DFT results

r2SCAN gives orthorhombic Sn2Ge3PI (Fdd2, no. 43) a net moment of 0.00 μB per atom.
r²SCAN+U gives orthorhombic niobium molybdenum oxide (NbMoO4) (P21212, no. 18) a volume of 11.8 Å³ per atom.
r2SCAN predicts that orthorhombic CuSbTe2 (Pnma, no. 62) has a density of 6.23 g/cm³, an energy above competing phases of 11 meV/atom and a cohesive energy of 2.84 eV/atom.
r2SCAN predicts that orthorhombic copper palladium platinum oxide (Cu3Pd2PtO6) (Pmna, no. 53) has an energy of formation of -0.70 eV per atom.
r2SCAN predicts that monoclinic potassium lithium vanadium oxide (K2LiVO4) (P21/c, no. 14) (temperature: 300) has a lattice thermal conductivity in its best direction at 300 K by the Boltzmann equation in r2SCAN of 0.87 W/(m K), a mean lattice thermal conductivity with one isotope of each element at 300 K by the Boltzmann equation in r2SCAN of 0.79 W/(m K), a share of the heat-carrying phonons' scattering that is by four-phonon collisions at 300 K by the Boltzmann equation in r2SCAN of 27.0 %, a free path beyond which half of the heat is carried at 300 K by the Boltzmann equation in r2SCAN of 2.4 nm, a lattice thermal conductivity along a at 300 K by the Boltzmann equation in r2SCAN of 0.86 W/(m K) and a lattice thermal conductivity along b at 300 K by the Boltzmann equation in r2SCAN of 0.87 W/(m K).
r²SCAN+rVV10 predicts that tetragonal thallium silver indium sulfide (TlAg4In3S8) (P-4m2, no. 115) has a density of 5.25 g/cm³, an energy above competing phases of 25 meV/atom and a cohesive energy of 3.43 eV/atom.
r²SCAN+rVV10 predicts that orthorhombic thallium zinc sulfide (Tl2Zn3S4) (Ibam, no. 72) has a density of 6.05 g/cm³, an energy above competing phases of 65 meV/atom and a cohesive energy of 3.18 eV/atom.
DD-r²SCANH predicts that C2HN3 (P63/mcm) has a theoretical band gap of 5.70 eV.
r2SCAN predicts that the (10-1) monoclinic Ta-Nb-Ni compound Ta5Nb4Ni28 surface (C2/m, no. 12) (no spin) has a surface energy of 2.85 J/m².
r2SCAN predicts that ScZr3MoTc7 (P3m1) has an energy of formation of -0.32 eV per atom.
r²SCAN+DMFT at 600 K with a fixed double counting predicts that TaFe2Ru9Ga6 (P-31m) (double counting: fixed, bands: r2scan, kelvin: 600) has a resistivity's change with a tenth of the assumed scattering rate of 27 % and a paramagnet's electronic thermal conductivity at 600 K by DMFT of 11.0 W/(m K).
r²SCAN+rVV10 gives monoclinic hafnium titanium boride (HfTi2B6) (C2/m, no. 12) a shear modulus of 260 GPa and a Young's modulus of 585 GPa.
r2SCAN predicts that tetragonal aluminum zirconium oxide (Al4Zr3O12) (P4/nbm, no. 125) has a bulk modulus of 181 GPa.
r2SCAN gives monoclinic Mg3In2GaAs3Se3 (Pm, no. 6) a net moment of 0.00 μB per atom.
In the lab, V2O5 (Pmmn) shows a formation enthalpy of -1551 kJ/mol, or -2.296 eV/atom (powder, 298 K, standard enthalpy quoted from the CRC Handbook). r²SCAN+rVV10 gives tetragonal vanadium oxide (V2O5) (P4, no. 75) an energy of formation of -2.50 eV per atom.
r²SCAN+rVV10 gives cubic palladium tin telluride (PdSnTe) (P213, no. 198) a volume of 23.3 Å³ per atom.
r2SCAN predicts that the (103) surface of MgGa2SiP4 (I-42m) has a surface energy of 0.97 J/m².
phonons alone in r²SCAN, at 300 K predicts that Ta2V3Ge (P63/mmc) has a mean free path of electrons at 300 K of 1.4 nm.
PBEsol predicts that the (110) cubic Ac-In compound AcIn3 surface (Pm-3m, no. 221) has a surface energy of 0.84 J/m².
r²SCANh, of the electrons alone, at long wavelengths predicts that CdZnSi2As4 (I-4) has a birefringence of 0.005 and a refractive index of 3.226.
phonons at Γ and the response to a field (r²SCAN+rVV10) gives monoclinic AgAuSiSe3 (P21/c, no. 14) a static permittivity, as AMSET was given it of 8.9 and a polar phonon's effective energy of 12 meV.
r²SCAN+rVV10 gives monoclinic (B3P4H16)(BF4) (Cm, no. 8) a volume of 10.4 Å³ per atom.
r²SCAN+rVV10 predicts that the (113) face of tetragonal rubidium oxide (Rb4O) (I4/mmm, no. 139) has a surface energy of 0.18 J/m².
r2SCAN predicts that tetragonal nickel boride (Ni2B) (I4/mcm, no. 140) has a shear modulus of 114 GPa and a Young's modulus of 300 GPa.
HSE06 with independent particles gives tetragonal silver copper tantalum selenide (AgCu2TaSe4) (P-42m, no. 111) (wavelength: 193) an absorption coefficient at 193 nm on HSE06's bands of 60.04 per μm and an electronic permittivity by independent particles on HSE06's bands of 6.34.
r2SCAN gives hexagonal Mg-Ni-Ga compound Mg2NiGa (P63/mmc, no. 194) a density of 4.47 g/cm³, an energy above competing phases of 27 meV/atom, a cohesive energy of 2.98 eV/atom and a states at Fermi level of 0.30 per eV per atom.
r2SCAN predicts that orthorhombic CaLuB3O7 (Cmm2, no. 35) has an electronic permittivity of 3.30, a lowest optical vibration at Γ of 96 cm⁻¹ and a highest vibration at Γ, with the longitudinal shift of 1342 cm⁻¹.
r2SCAN gives hexagonal Mg-Ni-Ga compound Mg2Ni9Ga8 (P6/mmm, no. 191) a net moment of 0.00 μB per atom.
PBEsol predicts that Sc6ZrTe9 (P-31m) has a volume of 26.6 Å³ per atom.
r²SCAN+U gives 2H-CuInO2 (P63/mmc) an energy of formation of -1.42 eV per atom.
r2SCAN predicts that tetragonal calcium nitride (CaN4) (I4/mmm, no. 139) has a net moment of 0.00 μB per atom.
When CdSe (hexagonal, point group 6mm, P63mc) is measured, the thermal conductivity is 6.9 W/(m K) (single crystal, along c, 293 K). r2SCAN gives zinc-blende CdSe (F-43m, no. 216) (temperature: 300, grain: 50) a lattice thermal conductivity along c at 300 K by the Boltzmann equation in r2SCAN of 8.18 W/(m K) and a share of the lattice thermal conductivity in r2SCAN at 300 K that is left in grains of 50 nm of 31 %.